Simulation summary

We ran LDA on SiC in P-6m2 and found that its cell volume per atom is 13.1 Å^3/atom. Experiment gives SiC (24-layer polytype, R3m) a volume of 10.37 Å³/atom (diffraction).
We ran HSE06+D3(BJ) on triclinic Br3ClI8 in P1, no. 1 and found that its cell volume per atom is 39.1 Å^3/atom.
We ran r2SCAN-L on Hf3Zr in P-6m2 and found that its cell volume per atom is 22.6 Å^3/atom.
We ran r2SCAN on orthorhombic CNTa2V2 in Imm2, no. 44 and found that its cell volume per atom is 12.5 Å^3/atom.
We ran mBEEF on tetragonal AgPdZr in I4mm, no. 107 and found that its cell volume per atom is 17.8 Å^3/atom.
When monoclinic Ba2SiTe4 in P21/m, no. 11 is calculated with HSE06, the cell volume per atom is 38.1 Å^3/atom.
When tetragonal CaCl4CsRb in I4mm, no. 107 (+1.2% biaxial strain in the (001) plane) is calculated with r2SCAN, the cell volume per atom is 35.3 Å^3/atom.
We ran LDA on monoclinic AsGePZn in Cc, no. 9 and found that its cell volume per atom is 20.4 Å^3/atom.
When θ-tantalum nitride in P-6m2, no. 187 (+1.5% biaxial strain in the (10-10) plane) is calculated with optB88-vdW, the cell volume per atom is 11.2 Å^3/atom. In experiments on unstrained TaN (P-6m2), the volume is 10.78 Å³/atom (diffraction).
When SrBi2HfO6 in R3 (at 9 GPa) is calculated with r2SCAN+D3(BJ), the cell volume per atom is 14.1 Å^3/atom.
We ran PET-MAD-S 1.6 (machine-learned potential) on tetragonal Mo5Nb3 in P4mm, no. 99 and found that its cell volume per atom is 16.6 Å^3/atom.
We ran HSE12s on trigonal CCuS2V2 in P3m1, no. 156 and found that its cell volume per atom is 12.5 Å^3/atom.